Simulation summary

Within HSE06, Pt2Au3 (R-3m) (-1% biaxial strain in the (0001) plane) is found to have a theoretical band gap E_g of 0.00 eV.
Within HSE06, Cu3Au-type Ni3In (ε = +2.4% along [001], all other strain components zero) is found to have a theoretical band gap E_g of 0.00 eV. In the lab, unstrained Ni3In (P63/mmc) shows a band gap of 0 eV (a metal, no gap).
CdCN2 (R-3m) was studied in HSE03, where its theoretical band gap E_g equals 3.40 eV.
Within DD-r2SCANH, Br1 Cl2 I6 Sc3 (Cm) is found to have a theoretical band gap E_g of 4.70 eV.
Au2 Hf1 (P6/mmm) was studied in r2SCAN+SOC, where its theoretical band gap E_g equals 0.00 eV.
Within HSE06, Hg1 K1 Rb1 Te1 (F-43m) is found to have a theoretical band gap E_g of 2.47 eV.
Within HSE06, C3 Hf3 Mo2 Ti1 (P3m1) is found to have a theoretical band gap E_g of 0.00 eV.
AgCuZnSiSe4 (I-4) (+1% biaxial strain in the (100) plane, other dimensions held) was studied in r2SCAN+SOC, where its theoretical band gap E_g equals 0.62 eV.
Ag2 Hg1 I4 (I-42m) was studied in PBEsol, where its theoretical band gap E_g equals 1.04 eV. Measurements on Ag2 Hg1 I4 (I-4) find a band gap of 2.45 eV (nanostructure, diffuse reflectance).
Cl2 Mg3 Te2 (I213) was studied in PBEsol+D3, where its theoretical band gap E_g equals 2.71 eV.
Within HSE06, Sc2ZrZn (P4mm) is found to have a theoretical band gap E_g of 0.00 eV.
Within LDA, Cd1 Sc2 Se4 (P-42m) is found to have a theoretical band gap E_g of 1.53 eV.
Al1 As3 Ga3 P1 (Pmm2) (under biaxial strain of +1.5% in the (001) plane) was studied in TASK, where its theoretical band gap E_g equals 1.86 eV.
MgCd3Sn2O8 (R-3m) was studied in HISS, where its theoretical band gap E_g equals 3.01 eV.
Tl2SnZn2Te4 (C2/m) (on the lattice of Cs2SnZn2Te4) was studied in HSE06, where its theoretical band gap E_g equals 1.14 eV.
zinc(II) selenide (P42/mnm) was studied in HSE06, where its theoretical band gap E_g equals 2.55 eV. In experiments on ZnSe (F-43m), the band gap is 2.69 eV (direct).
As3 Hf1 La1 Zn1 (P21/m) was studied in HSE06, where its theoretical band gap E_g equals 0.00 eV.
N2 Ti3 (R-3m) (with the lattice vectors of Hf3N2) was studied in HSE06, where its theoretical band gap E_g equals 0.00 eV.
Na2 Se3 Zr1 (C2/m) was studied in HSE06, where its theoretical band gap E_g equals 2.15 eV.
gallium orthoniobate (C2/m) was studied in HSE06, where its theoretical band gap E_g equals 5.13 eV.
Within HSE06, spinel cadmium indium oxide (Fd-3m) (+2% biaxial strain parallel to (110), zero out-of-plane strain) is found to have a theoretical band gap E_g of 2.31 eV.
Si4Sn3Ge (P1) was studied in HSE06, where its theoretical band gap E_g equals 0.79 eV.
Ga1 Ge1 Si6 (R3) was studied in HSEsol+SOC, where its theoretical band gap E_g equals 0.00 eV.
titanium(IV) selenide (P63mc) (under biaxial strain of -1.6% in the (0001) plane) was studied in OFR2, where its theoretical band gap E_g equals 0.00 eV. As measured, unstrained TiSe2 (1T, normal state (1x1x1), P-3m1) has a band gap of 0.07 eV (300 K, earlier equilibrium experiments).
Within B3PW91, Hf1 Mg2 N4 Ti1 (P2/m) (+1% axial strain in the [001] direction) is found to have a theoretical band gap E_g of 2.02 eV.
CdN6 (C2) was studied in SCAN0, where its theoretical band gap E_g equals 4.43 eV.
Within DD-RSH-CAM, Be1 Cd1 Ge1 O1 S3 (P1) (under biaxial strain of +2% in the (010) plane) is found to have a theoretical band gap E_g of 3.49 eV.
Within r2SCAN+rVV10, Al3 Ge3 Nb2 Ni4 (I4/mmm) (at 10 gigapascals) is found to have a theoretical band gap E_g of 0.00 eV.
Within HSEsol+SOC, As2 La2 O2 Pd1 Zn1 (P-4m2) (-0.8% axial strain in the [100] direction) is found to have a theoretical band gap E_g of 0.00 eV.
Ba3 S6 Ti2 (I4/mmm) (under biaxial strain of -1% in the (001) plane) was studied in PBEsol, where its theoretical band gap E_g equals 0.00 eV.
Within PBEsol, Hf1 Mo1 Zr1 (I4mm) is found to have a theoretical band gap E_g of 0.00 eV.
Cd5 O1 Te4 (I-4m2) was studied in HSE06, where its theoretical band gap E_g equals 1.21 eV.